Calculated properties

## MgSn3O4 [Pmm2, orthorhombic], 2D form, number of layers: 1
rev-vdW-DF2 results
remark: doubtful
E_vac − E_VBM: 5.5 eV

## TaMoS4 [P-6m2, hexagonal]
rev-vdW-DF2 results
D(E) averaged from about 0.4 eV below to about 0.4 eV above EF: 0.330 states/eV per atom

## InAl3PAs3 [Cm, monoclinic]
HSE06@PBE results
computed largest eigenvalue gap in the neighborhood of the Fermi level: 1.610 eV
computed ε(lowest unoccupied) − ε(highest occupied): 1.610 eV

## HfZrO4 [P21], (100) surface, 15.3 Å film
r2SCAN results
E_vac − E_CBM: 3.5 eV

## Nb2CP MAX phase (11-20) surface, 8.2 Å thick film
LDA results
work function Φ: 4.4 eV

## AlB2-type yttrium diboride (11-20) surface, 11.5 Å thick film
optB88-vdW results
work function Φ: 3.2 eV

## CdZn4S4Te [Cm, monoclinic], neutral Te_S center (site 4 of 4), cell size N_atoms = 30
HSE06@PBE results
computed largest eigenvalue gap in the neighborhood of the Fermi level: 1.024 eV
computed ε(lowest unoccupied) − ε(highest occupied): 1.024 eV

## ordered Mg0.5Zn0.5O (11-20) surface [R3m, rhombohedral], 8.1 Å thick film
PBE results
remark: doubtful: it includes the strain energy of another functional's geometry
E_surf: 1.1 J m⁻²

## rock-salt PbTe [Fm-3m], (001) surface, 12.9 Å film
HSE06@PBE results
computed band gap Eg: 1.4 eV
measured: bulk PbTe (cubic, Fm-3m): band gap = 0.31 eV (298 K)

## YAgIn [I4mm], (110) surface, 7.4 Å film
PBE results
E_surf: 0.7 J m⁻²

## alpha-alumina [R-3c, rhombohedral]
r²SCAN+D4 results
remark: doubtful: it includes the strain energy of another functional's geometry
E_f: -3.4 eV atom⁻¹
measured: formation enthalpy = -399.09 kcal/mol, or -3.4612 eV/atom (corundum (α), 298 K)

## 3R-MoTe2 [R3m]
rev-vdW-DF2 results
volume per atom: 26 Å³ per atom
measured: MoTe2 (P63/mmc): volume = 24.96 Å³/atom (diffraction)